[DFT (r2SCAN)] Mg2MoO5 (Cmcm): maximum distance from Mg to its first-shell neighbors = 2.290 angstrom
[SCAN+rVV10] intermetallic MoMn2Al5 (I4/mmm, tetragonal), under uniaxial strain of -4.5% in the [100] direction, other dimensions fixed: DOS within ~0.2 eV of EF = 0.433 states/eV per atom, spin polarisation near the Fermi level = 16.70 %, highest spin moment of any atom = 2.652 μB
[DFT (r2SCAN)] chromium nickel silicide (CrNiSi) (Pnma, orthorhombic), AFM ↑↓↑↓ (remark: doubtful): V/N = 12.5 Å^3/atom
[PET-OMAD-S (machine-learned potential)] ordered Cs0.5K2.5As (P3m1, trigonal), in the unit cell of CsK5P2: K0 = 17 GPa
[PET-OMAD-S (machine-learned potential)] rock-salt BaO (Fm-3m, cubic): modulus of rigidity (Hill average) = 38.11 GPa, VRH Young's modulus = 97.32 GPa, elastic stiffness constant C11 = 132.6 GPa, elastic stiffness constant C12 = 42.68 GPa, elastic stiffness constant C44 = 34.13 GPa, isotropic Poisson ratio (VRH) = 0.277; vs experimental value: shear modulus 36.7 GPa (rock salt, 280 K, adiabatic, Hill average of single-crystal constants, ultrasonic pulse), C11 126 GPa, C12 50 GPa, C44 34 GPa (single crystal, single-crystal ultrasonics), Poisson's ratio 0.297 (isotropic average of measured elastic constants)
[SOGGA] intermetallic YMg2La (Fm-3m, cubic): DOS within ~0.2 eV of EF = 1.056 states/eV per atom, avg. Fermi velocity vF = 3.013 10⁵ m/s
[SCAN] potassium gold hydride (KAuH3) (I4/mmm, tetragonal) (remark: doubtful: it includes the strain energy of another functional's geometry): enthalpy of formation = -0.28 eV atom⁻¹
[hybrid DFT (HSE06)] SnS2 (Fd-3m), +3.6% shear strain between [001] and [110]: electron effective mass = 0.39 m_0
[TASK] intermetallic Ti2CoAl5 (P4/mmm, tetragonal), at a pressure of 1.5 GPa (remark: doubtful: the run may have ended in a false, metastable or unconverged electronic or spin state): DOS within ~0.2 eV of EF = 0.439 states/eV per atom, spin polarisation near the Fermi level = -33.54 %, highest spin moment of any atom = 1.362 μB
[hybrid DFT (HSE06)] barium lutetium oxide (Ba2Lu2O5) (P4/mmm, tetragonal): electron effective mass = 0.70 m_0
[DFT (r2SCAN)] Ge3Si2C (P3m1, trigonal), at a pressure of 6 GPa: DOS within ~0.4 eV of EF = 0.116 states/eV per atom
[SevenNet-l3i5 (machine-learned potential)] RbBrF2 (R-3m, rhombohedral) (remark: doubtful: it relaxed to a cell whose proportions differ from the given one's by over 8%): modulus of rigidity (Hill average) = 2.43 GPa, VRH Young's modulus = 6.88 GPa, elastic stiffness constant C11 = 22.06 GPa, elastic stiffness constant C12 = 12.24 GPa, elastic stiffness constant C13 = 10.93 GPa, elastic stiffness constant C33 = 14.10 GPa
[DFT (PBEsol)] intermetallic CrIr5 (P-62m, hexagonal): V/N = 13.6 Å^3/atom
[hybrid DFT (HSE06)] Rb6Fe2O5 (Cm): calculated minimum direct band gap = 2.750 eV, highest spin moment of any atom = 3.559 μB
[GAM] Ta5WCr4 (P4/mmm): V/N = 15.3 Å^3/atom
[DFT (PBEsol)] intermetallic Hf2FeAl (P4/mmm, tetragonal), magnetic moments in a 120° spiral (remark: doubtful): DOS within ~0.4 eV of EF = 0.823 states/eV per atom, highest spin moment of any atom = 0.888 μB, energy difference E − E(ferromagnetic start) = 95.73 meV per Fe atom
[hybrid DFT (HSE06)] cobalt boride (Co2B3) (P6_3/mmc, hexagonal): lowest ω_opt(Γ) (< 0 if imaginary) = 155.6 cm-1
[r2SCAN+rVV10] intermetallic NiCo3Al4 (P4/mmm, tetragonal): enthalpy of formation = -0.58 eV atom⁻¹
[DFT (PBEsol)] barium hafnium tin oxide (Ba3HfSnO7) (I4mm, tetragonal): electron effective mass = 0.53 m_0
[DFT (PBEsol)] lanthanum sodium bismuth sulfide (LaNa2BiS4) (P-1, triclinic): direction-averaged hole mass mh (harmonic mean) = 0.933 m_0
[PET-OMat-S (machine-learned potential)] intermetallic Ni4AuAgIn6 (P2/m, monoclinic): enthalpy of formation = -0.11 eV atom⁻¹
[BEEF-vdW] MoCo3 (R-3m): magnetization M = 0.24 μ_B/atom
[DFT (PBEsol)] intermetallic Sc3PtGa5 (P-62m, hexagonal): V/N = 17.2 Å^3/atom
[DFT (r2SCAN)] 6H-ZnS, +3% uniaxial deformation along [11-20]: electron effective mass = 0.19 m_0; vs experimental value: unstrained ZnS (phase not stated): electron mass 0.28 m_e (at Γ)